Simulation summary

GGA-PBE run on ordered Sn0.2Si0.8C (#156), ε_[1-100] = -3%, uniaxial finished: strain energy = 12.98 meV atom⁻¹, σ_uniaxial (tensile > 0) = -11.75 GPa
GGA-PBEsol run on K4PbP2 (R-3m) finished: ΔHf = -0.1 eV atom⁻¹
GGA-PBEsol run on beta-Si3N4 (P63/m), +1.5% uniaxial strain along [0001], other dimensions held finished: effective mass of electrons = 0.49 m_e; vs experiment: Si3N4 (amorphous): electron mass 0.5 m_e (film, approximate value)
HSE06 run on PbTiO2S (#99) finished: computed smallest direct gap = 2.342 eV
GGA-PBEsol run on Si3GeSn2 (#44), (001) plane strained biaxially by +1% finished: average volume per atom = 25 Å^3/atom
LDA run on PrFe2GaSn (I4mm) (remark: 4f moments left out) finished: magnetization M = 0.6 Bohr magnetons per atom
PET-MAD-S 1.6 (machine-learned potential) run on PtNi3Si4 (#146), ε_[0001] = +2.4%, uniaxial finished: average volume per atom = 12 Å^3/atom
GGA-PBEsol run on SnHf3O8 (#156), (10-10) plane strained biaxially by -2% finished: c = 10.09 Å, ρ = 3.711 g/cm3, mean nearest-neighbour distance = 1.921 Å, minimum first-shell distance around Hf = 1.910 Å, largest Hf–ligand distance in the first coordination shell = 1.937 Å, (10-10) out-of-plane strain = 2.835 %
SCAN run on wurtzite InAs (P63mc) (remark: doubtful) finished: Debye temperature from elastic wave velocities = 215.2 K; vs experiment: InAs (cubic, F-43m): Debye temperature 251 K
PET-MAD-S 1.6 (machine-learned potential) run on Na2TiWO6 (#123) finished: average volume per atom = 12 Å^3/atom
PET-OMAD-S (machine-learned potential) run on MgO2 (#166), [1-100]–[0001] shear strain: +3.6% finished: strain energy = 2.444 meV atom⁻¹, τ = 2.113 GPa
GGA-PBE run on RhCoAl2 (#123), under uniaxial strain of +1.5% in the [100] direction, other dimensions fixed (remark: without LO-TO splitting) finished: ω_max(Γ) = 361 cm^-1
GGA-PBEsol run on ScCoTe (P-43m) finished: ρ = 6.703 g/cm3, mean nearest-neighbour distance = 2.630 Å, lattice parameter along the a axis = 6.122 Å
SevenNet-l3i5 (machine-learned potential) run on TbAs (#139) finished: average volume per atom = 25 Å^3/atom; vs experiment: TbAs (Fm-3m): volume 24.73 Å³/atom (diffraction)
GGA-PBEsol run on VO2 (#141) (remark: doubtful: it includes the strain energy of another functional's geometry) finished: total energy with respect to the I4/mmm structure = 37.77 meV atom⁻¹
rev-vdW-DF2 run on PbCl2 (#164) finished: ρ = 5.005 g/cm3, mean nearest-neighbour distance = 2.921 Å, lattice parameter along the a axis = 4.342 Å, average distance from the Cl site to its 3 nearest neighbors = 2.921 Å; vs experiment: PbCl2 (Pnma): density 5.85 g/cm³ (specific gravity)